Within GFN1-xTB (tight binding), rutile TiO2 (space group P42/mnm) (+3.6% biaxial strain in the (001) plane) is found to have a calculated E$_{g}$ (direct) of 1.571 eV. Experimentally, unstrained TiO2 (rutile, P42/mnm) has a smallest direct gap of 3.2 eV. ordered Ga$_{0.5}$Al$_{0.5}$N (space group P3m1) (-1.2% equibiaxial strain in (0001)) was studied in HSE06@PBE, where its calculated E$_{g}$ (direct) equals 3.902 eV. Within DFT-LDA, Rb$_{3}$Cl$_{2}$I (space group P-6m2) is found to have a calculated E$_{g}$ (direct) of 3.228 eV. Within PBE+D3(BJ), PtSnS$_{2}$Se$_{2}$ (space group P3m1) (remark: doubtful: the gap is so narrow that the bands may be crossed or inverted) is found to have a calculated E$_{g}$ (direct) of 1.064 eV. Within DFT-LDA, HfZrO4 (space group P-4m2) is found to have a calculated E$_{g}$ (direct) of 4.288 eV. BaSrO2 (space group R-3m) (-2.4% biaxial strain in the (11-20) plane) was studied in GGA-PBEsol, where its calculated E$_{g}$ (direct) equals 2.311 eV. 2H-SiC (space group P6$_{3}$mc) (under biaxial strain of +2.4% in the (10-10) plane, other dimensions fixed) was studied in GGA-PBE, where its calculated E$_{g}$ (direct) equals 3.864 eV. Measurements on unstrained SiC (3C, F-43m) find a smallest direct gap of 5.8 eV (X5v-X1c critical point transition, assigned with band calculation, reflectivity). Within DFT-LDA, 1T-HfSe2 (space group P-3m1) (+1.6% uniaxial strain along [11-20], other dimensions held) (remark: doubtful: the gap is so narrow that the bands may be crossed or inverted) is found to have a calculated E$_{g}$ (direct) of 1.117 eV. As measured, unstrained HfSe2 (1T, P-3m1) has a smallest direct gap of 2.02 eV (reflectivity).